## hexagonal close-packed iridium
DFT-r2SCAN results
intraband plasma frequency: 9.34 eV
r.m.s. Fermi speed: 6.58 ×10⁵ m/s
resistivity–mean free path product (ρλ): 3.92 ×10⁻¹⁶ Ω m²
ω_p,min: 8.78 eV
maximum plasma energy ħω_p: 10.38 eV
product of bulk resistivity and mean free path (ρ_0λ) along the optimal axis: 2.85 ×10⁻¹⁶ Ω m²
experimental value: Ir (Fm-3m): product of resistivity and mean free path 3.8 10⁻¹⁶ Ω m² (film, 295 K, by Fuchs' model, Fuchs-Sondheimer fit of resistivity against thickness)

## GaMgRh2Sc4 (R-3m)
DFT-r2SCAN results
intraband plasma frequency: 3.33 eV
r.m.s. Fermi speed: 3.84 ×10⁵ m/s
resistivity–mean free path product (ρλ): 17.9 ×10⁻¹⁶ Ω m²
ω_p,min: 2.97 eV
maximum plasma energy ħω_p: 3.49 eV
product of bulk resistivity and mean free path (ρ_0λ) along the optimal axis: 16.6 ×10⁻¹⁶ Ω m²

## LaZrIn6 (P4/mmm)
DFT-r2SCAN results
intraband plasma frequency: 4.85 eV
r.m.s. Fermi speed: 7.49 ×10⁵ m/s
resistivity–mean free path product (ρλ): 17.4 ×10⁻¹⁶ Ω m²
ω_p,min: 4.76 eV
maximum plasma energy ħω_p: 4.89 eV
product of bulk resistivity and mean free path (ρ_0λ) along the optimal axis: 16.8 ×10⁻¹⁶ Ω m²

## SnY4Zn3 (R-3m)
DFT-r2SCAN results
intraband plasma frequency: 2.63 eV
r.m.s. Fermi speed: 3.14 ×10⁵ m/s
resistivity–mean free path product (ρλ): 24.9 ×10⁻¹⁶ Ω m²
ω_p,min: 2.27 eV
maximum plasma energy ħω_p: 2.79 eV
product of bulk resistivity and mean free path (ρ_0λ) along the optimal axis: 22.5 ×10⁻¹⁶ Ω m²

## Al2Y2Zn (P4/mbm)
DFT-r2SCAN results
intraband plasma frequency: 2.66 eV
r.m.s. Fermi speed: 3.96 ×10⁵ m/s
resistivity–mean free path product (ρλ): 30.0 ×10⁻¹⁶ Ω m²
ω_p,min: 2.50 eV
maximum plasma energy ħω_p: 2.96 eV
product of bulk resistivity and mean free path (ρ_0λ) along the optimal axis: 23.1 ×10⁻¹⁶ Ω m²

## GdPt2Sn (P63/mmc)
DFT-r2SCAN results
intraband plasma frequency: 4.87 eV
r.m.s. Fermi speed: 6.36 ×10⁵ m/s
resistivity–mean free path product (ρλ): 14.4 ×10⁻¹⁶ Ω m²
ω_p,min: 3.44 eV
maximum plasma energy ħω_p: 5.44 eV
product of bulk resistivity and mean free path (ρ_0λ) along the optimal axis: 11.9 ×10⁻¹⁶ Ω m²

## N2PbTh2 (I4/mmm)
DFT-r2SCAN results
intraband plasma frequency: 2.61 eV
r.m.s. Fermi speed: 4.18 ×10⁵ m/s
resistivity–mean free path product (ρλ): 35.9 ×10⁻¹⁶ Ω m²
ω_p,min: 1.20 eV
maximum plasma energy ħω_p: 3.08 eV
product of bulk resistivity and mean free path (ρ_0λ) along the optimal axis: 27.8 ×10⁻¹⁶ Ω m²

## AgAu4Sn (C2/m)
DFT-r2SCAN results
intraband plasma frequency: 7.10 eV
r.m.s. Fermi speed: 10.8 ×10⁵ m/s
resistivity–mean free path product (ρλ): 11.0 ×10⁻¹⁶ Ω m²
ω_p,min: 6.70 eV
maximum plasma energy ħω_p: 7.34 eV
product of bulk resistivity and mean free path (ρ_0λ) along the optimal axis: 10.4 ×10⁻¹⁶ Ω m²

## AgHfPt2 (P4/mmm)
DFT-r2SCAN results
intraband plasma frequency: 5.09 eV
r.m.s. Fermi speed: 8.19 ×10⁵ m/s
resistivity–mean free path product (ρλ): 15.8 ×10⁻¹⁶ Ω m²
ω_p,min: 3.76 eV
maximum plasma energy ħω_p: 5.64 eV
product of bulk resistivity and mean free path (ρ_0λ) along the optimal axis: 12.8 ×10⁻¹⁶ Ω m²

## NiRhTi6 (I4/mmm)
DFT-r2SCAN results
intraband plasma frequency: 3.29 eV
r.m.s. Fermi speed: 2.43 ×10⁵ m/s
resistivity–mean free path product (ρλ): 12.0 ×10⁻¹⁶ Ω m²
ω_p,min: 2.81 eV
maximum plasma energy ħω_p: 3.50 eV
product of bulk resistivity and mean free path (ρ_0λ) along the optimal axis: 10.8 ×10⁻¹⁶ Ω m²

## Sc4NiRu2 (R-3m)
DFT-r2SCAN results
intraband plasma frequency: 2.54 eV
r.m.s. Fermi speed: 3.37 ×10⁵ m/s
resistivity–mean free path product (ρλ): 26.8 ×10⁻¹⁶ Ω m²
ω_p,min: 2.31 eV
maximum plasma energy ħω_p: 2.64 eV
product of bulk resistivity and mean free path (ρ_0λ) along the optimal axis: 25.1 ×10⁻¹⁶ Ω m²

## Au8V (I4/mmm)
DFT-r2SCAN results
intraband plasma frequency: 3.75 eV
r.m.s. Fermi speed: 4.36 ×10⁵ m/s
resistivity–mean free path product (ρλ): 17.6 ×10⁻¹⁶ Ω m²
ω_p,min: 3.53 eV
maximum plasma energy ħω_p: 4.15 eV
product of bulk resistivity and mean free path (ρ_0λ) along the optimal axis: 14.1 ×10⁻¹⁶ Ω m²